Within r2SCAN+rVV10, Cu2Se3 in No. 58 is found to have a volume of 20.3 Å³/atom.
nisbite (nickel diantimonide) (without spin polarization) was studied in r2SCAN+rVV10, where its volume equals 20.9 Å³/atom. Experimentally, NiSb2 (Pnnm) has a volume of 19.00 Å³/atom (diffraction).
Mo2ZrN4 in No. 59 was studied in r²SCAN, where its volume equals 11.3 Å³/atom.
Within r²SCAN, NiV7 in No. 200 is found to have a volume of 13.0 Å³/atom.
Ba2GaSe3 in C2/m was studied in r²SCAN, where its volume equals 35.9 Å³/atom.
Within r2SCAN+rVV10, CdGdRbSe3 in No. 63 is found to have a volume of 29.8 Å³/atom.
CoCs2N in No. 140 was studied in r²SCAN, where its volume equals 36.2 Å³/atom.
Within r2SCAN+U, AlGaGeO5 in No. 2 (without spin polarization) is found to have a volume of 10.3 Å³/atom.